First-principles data

Calculations on Cd5S4Se (R3m, rhombohedral) with DFT-PBEsol (remark: without LO-TO splitting) yield a highest Γ-point phonon frequency of 293 1/cm.

Calculations on ZnAuTiMg (F-43m, cubic) (fixed MgZrAuZn cell) with DFT (LDA) yield a D(E) averaged from about 0.2 eV below to about 0.2 eV above EF of 0.570 states/eV per atom and an average Fermi velocity of 3.740 10⁵ m/s.

With BEEF-vdW, we obtain for PtPdFr2O4 (Amm2, orthorhombic) (remark: doubtful: it includes the strain energy of another functional's geometry) an E_mix (ref. FrPtO2 and FrPdO2, both Cmcm) of -3.917 meV/atom.

Calculations on C15 TaV2 (Fd-3m) (-1% uniaxial strain along [110]) with DFT-r2SCAN (remark: without LO-TO splitting) yield a highest Γ-point phonon frequency of 358 1/cm.

Calculations on HfSrAs2O8 (P-3m1, trigonal) with r2SCAN+D3(BJ) yield a lowest optical phonon frequency at Γ (imaginary shown as negative) of -58.48 1/cm, a relative permittivity εr (electronic contribution, averaged over directions) of 3.119, a zero-frequency electronic refractive index (directional average) of 1.766 and a linear birefringence (e-ray index minus o-ray index) of -0.005.

Calculations on ZnAuZr2 (P4/mmm, tetragonal) with SevenNet-0 (machine-learned potential) yield a bulk modulus B0 of 114 GPa.

Calculations on Nb2BaO6 (C2/m, monoclinic) (uniaxially strained by -1.6% along [001]) with GW (G₀W₀@r2SCAN) yield a calculated band-gap energy of 5.45 eV. Experimentally, unstrained Nb2BaO6 (C2221) has a band gap of 3.77 eV (powder, diffuse reflectance).

With HSE06+BSE, we obtain for TaLi3Se4 (P-43m, cubic) (fixed Li3TaS4 cell) a binding energy of the lowest zero-momentum exciton of 1.515 eV and an E_opt (first bright exciton) of 2.574 eV.

With DFT-r2SCAN, we obtain for BiHgOSe (C2, monoclinic) a calculated band-gap energy of 1.31 eV.

Calculations on SrRu2O6 (P-31m) (-0.8% biaxial strain in the (10-10) plane) with r2SCAN+rVV10 yield a volume of 13.3 Å^3/atom.

Calculations on Ca4SeTe3 (Cmmm) (-1.5% uniaxial strain along [010]) with DFT-PBEsol yield a lowest optical phonon frequency at Γ (imaginary shown as negative) of 57.92 1/cm, a relative permittivity εr (electronic contribution, averaged over directions) of 6.715 and a zero-frequency electronic refractive index (directional average) of 2.591.

With DFT-PBEsol, we obtain for CuCo2Pt6W3 (Cmmm, orthorhombic) an E_mix (ref. WPt2Cu and WPt2Co, both P4/mmm) of 10.81 meV/atom, a Voigt-Reuss-Hill Poisson ratio ν_VRH of 0.287, a vL (polycrystal) of 4.847 km/s, an aggregate shear-wave velocity VS of 2.648 km/s and a Debye temperature from elastic wave velocities of 363.7 K.